Task: estimate the DFT-LDA result for a neutral In vacancy (VIn) in Al2Ga2InN5 (I4mm) (50-atom host supercell, chemical potentials taken from the elemental phases) (remark: doubtful: it includes the strain energy of another functional's geometry).
Answer: defect formation energy 3.5 eV

Q: What does DFT (PBEsol) give for a neutral Co vacancy (14-fold site) in Fe5Co6Si (Immm) (24-atom cell)?
A: The DOS near E_F (about ±0.4 eV) is 0.800 states/eV per atom, the DOS spin polarization near E_F is -50.92 %, the net magnetic moment of the simulation cell (spin only) is 43.95 μ_B and the maximum site-projected spin moment is 2.819 μ_B.

Q: What does DFT (PBEsol) give for Cu2Sb-type AlGeMn(100) (P4/nmm) (9.6 Å thin film)?
A: The total magnetic moment per atom is 0.8 μB per atom.

Task: estimate the HISS result for the (110) surface of Ca2AgIn (Fm-3m) (10.5 Å film).
Answer: DOS near E_F (about ±0.2 eV) 0.515 states/eV per atom

Task: estimate the HSE06 hybrid DFT result for Ga substituting for Hg in Ag2HgSiS4 (I-42m) (1 in 4) (remark: doubtful).
Answer: net magnetic moment of the simulation cell (spin only) 0.500 μ_B and maximum site-projected spin moment 0.142 μ_B

Task: estimate the HSE06 hybrid DFT result for a Be atom occupying a Ga lattice site (BeGa) (site 2 of 3) in As5Ga5InP (P2) (sublattice concentration 1/10).
Answer: calculated largest E_g near the Fermi energy 1.467 eV and calculated energy gap between occupied and unoccupied states 0.000 eV

Task: estimate the r2SCAN meta-GGA result for an In atom occupying a Si lattice site (InSi) (site 3 of 5) in C8Si5Ta3 (Pm) (sublattice concentration 1/10).
Answer: energy of substitution 1.1 eV

Task: estimate the DFT (PBEsol) result for Mn7As4 (P-6m2).
Answer: total magnetic moment per atom 1.5 μB per atom

Q: What does SevenNet-l3i5 (machine-learned potential) give for a Ni atom occupying a Co lattice site (NiCo) (6-fold site) in Co7Ge6Hf4 (Im-3m) (sublattice concentration 1/14)?
A: The energy of substitution is -0.2 eV.

Q: What does r2SCAN+rVV10 give for spinel Cu2GeO4 (I4_1/amd)?
A: The maximum site-projected spin moment is 0.689 μ_B.
In the lab, Cu2GeO4 (I41/amd) shows an ordered moment of 0.89 μB (for Cu, 2 K, neutron powder diffraction).

Task: estimate the HISS result for CdSb2Si(110) (I-42d) (4.5 Å thin film).
Answer: calculated bandgap 1.2 eV

Task: estimate the HSE06 hybrid DFT result for Cd4Sn5GeO16 (P-1).
Answer: lattice parameter a 6.287 angstrom, length of lattice vector b 6.371 angstrom and cell length c 9.394 angstrom